Crystal	Space group	System	Theory	Remark	Ionization energy [eV]	expt.
chalcopyrite zinc tin diarsenide	-	(110)-oriented surface, slab thickness = 4.1 Å	rSCAN	-	5.4	-
PtS₂Se₂Sn	P2/m, monoclinic	isolated sheet, 1 ML	HSE06@PBE	-	6.0	-
cerium cobalt silicide (CeCo₂Si₂)	I4/mmm, tetragonal	(100)-oriented surface, slab thickness = 3.9 Å	r2SCAN meta-GGA	-	4.1	-
AlB₃N₄	-	isolated sheet	PBE+D3	-	5.6	-
wurtzite zinc monoxide	-	(101̄0)-oriented surface, slab thickness = 8.5 Å	r2SCANh+D4	-	6.6	ionisation energy 7.82 eV ((10-10) face)
KMgBi intermetallic	P4/nmm, tetragonal	(100)-oriented surface, slab thickness = 12.2 Å	BLYP	-	2.9	-
R8 elemental silicon	R3̄, rhombohedral	(112̄0)-oriented surface, 7.1 Å thick hydrogen-passivated film	AM05	-	4.8	-
GeSb₂Se₄	-	isolated sheet	rev-vdW-DF2	doubtful	5.8	-
wolframite-type ScTaO4	P2/c	(001) surface, 7.7 Å film	RPBE	-	6.2	-
magnesium zinc telluride (MgZn₂Te₃)	P3m1, trigonal	(112̄0)-oriented surface, slab thickness = 8.9 Å	r2SCAN+rVV10	-	5.7	-
CaHfNP	R3m, rhombohedral	(112̄0)-oriented surface, slab thickness = 3.5 Å	DFT (PBE)	-	4.6	-
Br₃Cl₃CsKPt	R3m, rhombohedral	(112̄0)-oriented surface, slab thickness = 7.5 Å	DFT (PBE)	-	6.6	-
strontium dichloride	-	(010)-oriented film, around 13 angstroms thick, outermost chlorine swapped out for iodine	DFT (PBE)	-	6.7	-
hexagonal diamond Sn	P63/mmc	(0001) surface, 7.6 Å film, hydrogen-capped	r2SCAN meta-GGA	-	4.7	-
Zr4CP4	I4/mmm	(100) surface, 9.2 Å film	HSE06+D3(BJ)	-	4.5	-
magnesium monoxide	Fm3̄m, cubic	(001)-oriented surface, slab thickness = 10.5 Å	PBE+D3(BJ)	-	5.3	MgO (Fm-3m): ionisation energy 6.7 eV (MIES)
beta-disodium disulfide	-	(112̄0)-oriented surface, slab thickness = 6.7 Å	DFT (PBE)	-	3.9	-
orthorhombic germanium(II) sulfide	Pnma, orthorhombic	isolated sheet, 2L	PBE0@PBE	-	5.6	GeS (orthorhombic layered, Pnma): ionisation energy 5.74 eV (XPS)
ordered Cd₀.₂Hg₀.₈Se₀.₈Te₀.₂	Imm2, orthorhombic	(010)-oriented surface, slab thickness = 9.0 Å	r2SCAN meta-GGA	-	5.5	-
ordered GeSe₀.₅Te₀.₅	Cm, monoclinic	(010)-oriented surface, slab thickness = 12.1 Å	DFT (PBEsol)	-	4.7	-
HfZrO4	P21/m	(010) surface, 5.4 Å film	PBE0@PBE	-	8.2	-
MgS₂SeZn₂	I4̄m2, tetragonal	(100)-oriented surface, slab thickness = 6.0 Å	DFT (PBE)	-	5.8	-
1T-stannic selenide	-	isolated sheet, 2L	DFT-LDA	-	6.1	-
ordered In₀.₆Ga₀.₄P₀.₄As₀.₆	R3m, rhombohedral	(112̄0)-oriented surface, slab thickness = 8.3 Å	DFT (PBEsol)	-	5.1	-